First-principles data

## HfPtNi4 (#216)
SevenNet-0 (machine-learned potential) results
longitudinal sound speed in the polycrystalline material: 4.771 km/s
transverse sound velocity v_t of the polycrystalline aggregate: 2.253 km/s
θ_D from elastic constants: 322.4 K

## CaUSi4 (Pmma), 2 + 2 superlattice
DFT-PBEsol results
remark: not the ground state
longitudinal sound speed in the polycrystalline material: 5.358 km/s
transverse sound velocity v_t of the polycrystalline aggregate: 3.053 km/s
θ_D from elastic constants: 383.8 K

## tiemannite (HgSe)
vdW-DF3-opt2 results
longitudinal sound speed in the polycrystalline material: 2.845 km/s
transverse sound velocity v_t of the polycrystalline aggregate: 1.240 km/s
θ_D from elastic constants: 134.4 K
observed: Debye temperature = 151 K (from elastic constants, 10 MHz pulse-echo elastic constants)

## rock salt PbSe
DFT (LDA) results
longitudinal sound speed in the polycrystalline material: 3.436 km/s
transverse sound velocity v_t of the polycrystalline aggregate: 1.942 km/s
θ_D from elastic constants: 213.2 K
observed: longitudinal speed of sound = 3220 m/s (NaCl type), transverse speed of sound = 1760 m/s (NaCl type), Debye temperature = 138 K (cubic, single crystal)

## ZrTiCo4 (#216)
PET-OMat-S (machine-learned potential) results
longitudinal sound speed in the polycrystalline material: 5.619 km/s
transverse sound velocity v_t of the polycrystalline aggregate: 3.081 km/s
θ_D from elastic constants: 435.1 K

## TiMnCo4Sn2 (P4/nmm), 2 + 2 superlattice
DFT-r2SCAN results
longitudinal sound speed in the polycrystalline material: 5.776 km/s
transverse sound velocity v_t of the polycrystalline aggregate: 3.229 km/s
θ_D from elastic constants: 448.9 K

## NbIrSi (#216)
DFT-r2SCAN results
longitudinal sound speed in the polycrystalline material: 5.845 km/s
transverse sound velocity v_t of the polycrystalline aggregate: 3.039 km/s
θ_D from elastic constants: 391.5 K

## GdScCu4 (Pmma), 1 + 1 superlattice
DFT-PBEsol results
longitudinal sound speed in the polycrystalline material: 4.045 km/s
transverse sound velocity v_t of the polycrystalline aggregate: 1.662 km/s
θ_D from elastic constants: 221.4 K

## TiRhCu4 (#216)
DFT-r2SCAN results
longitudinal sound speed in the polycrystalline material: 5.502 km/s
transverse sound velocity v_t of the polycrystalline aggregate: 2.689 km/s
θ_D from elastic constants: 387.5 K

## NbCoSi (#216)
DFT-HSE06 results
longitudinal sound speed in the polycrystalline material: 7.417 km/s
transverse sound velocity v_t of the polycrystalline aggregate: 4.228 km/s
θ_D from elastic constants: 576.2 K

## Ni2MnFe (#47), 3 + 3 superlattice
DFT-PBEsol results
remark: doubtful
longitudinal sound speed in the polycrystalline material: 5.992 km/s
transverse sound velocity v_t of the polycrystalline aggregate: 3.411 km/s
θ_D from elastic constants: 509.5 K

## β-HgS (F-43m)
DFT-r2SCAN results
longitudinal sound speed in the polycrystalline material: 3.247 km/s
transverse sound velocity v_t of the polycrystalline aggregate: 1.409 km/s
θ_D from elastic constants: 159.6 K
observed: HgS (cinnabar, P3121): longitudinal speed of sound = 2.4 km/s, transverse speed of sound = 1.27 km/s; HgS (phase not stated): Debye temperature = 152 K (calorimetric, extrapolated to 0 K)

## MnRhCoGa (#216)
SevenNet-l3i5 (machine-learned potential) results
longitudinal sound speed in the polycrystalline material: 4.500 km/s
transverse sound velocity v_t of the polycrystalline aggregate: 1.583 km/s
θ_D from elastic constants: 227.8 K

## zinc blende ZnSe
DFT-PBEsol results
longitudinal sound speed in the polycrystalline material: 4.407 km/s
transverse sound velocity v_t of the polycrystalline aggregate: 2.321 km/s
θ_D from elastic constants: 274.1 K
observed: longitudinal speed of sound = 4.58 km/s, transverse speed of sound = 2.46 km/s, Debye temperature = 271.7 K (calorimetric, extrapolated to 0 K)

## TaCoNiAl (#156), 3 + 3 superlattice
DFT-PBEsol results
longitudinal sound speed in the polycrystalline material: 5.451 km/s
transverse sound velocity v_t of the polycrystalline aggregate: 2.663 km/s
θ_D from elastic constants: 380.2 K

## cubic Laves phase HfCr2
PET-OMat-S (machine-learned potential) results
longitudinal sound speed in the polycrystalline material: 5.069 km/s
transverse sound velocity v_t of the polycrystalline aggregate: 2.470 km/s
θ_D from elastic constants: 336.2 K

## Fe2CoGe (F-43m)
PET-OMat-S (machine-learned potential) results
longitudinal sound speed in the polycrystalline material: 6.003 km/s
transverse sound velocity v_t of the polycrystalline aggregate: 3.122 km/s
θ_D from elastic constants: 458.6 K

## rock salt ZnO (#225)
PBEsol+D3(BJ) results
longitudinal sound speed in the polycrystalline material: 6.521 km/s
transverse sound velocity v_t of the polycrystalline aggregate: 3.291 km/s
θ_D from elastic constants: 518.4 K
observed: ZnO (P63mc): longitudinal speed of sound = 6.37 km/s (303 K), transverse speed of sound = 2.84 km/s (293 K); ZnO (wurtzite, P63mc): Debye temperature = 400 K (300 K)

## Mo (Im-3m)
EAM (force field) results
longitudinal sound speed in the polycrystalline material: 6.465 km/s
transverse sound velocity v_t of the polycrystalline aggregate: 3.483 km/s
θ_D from elastic constants: 463.0 K
observed: longitudinal speed of sound = 6485 m/s, or 6.485 km/s (bcc, polycrystal), transverse speed of sound = 3505 m/s, or 3.505 km/s (293 K), Debye temperature = 450 K (bcc)

## CoAgPtNiAl4 (Pmmm), 1 + 1 superlattice
DFT-PBEsol results
longitudinal sound speed in the polycrystalline material: 5.360 km/s
transverse sound velocity v_t of the polycrystalline aggregate: 2.565 km/s
θ_D from elastic constants: 363.0 K

## YNi4In (#216)
PET-OMat-S (machine-learned potential) results
longitudinal sound speed in the polycrystalline material: 4.953 km/s
transverse sound velocity v_t of the polycrystalline aggregate: 2.592 km/s
θ_D from elastic constants: 353.9 K

## Cu3FeSe4 (#215)
DFT-PBEsol results
longitudinal sound speed in the polycrystalline material: 3.195 km/s
transverse sound velocity v_t of the polycrystalline aggregate: 1.742 km/s
θ_D from elastic constants: 213.0 K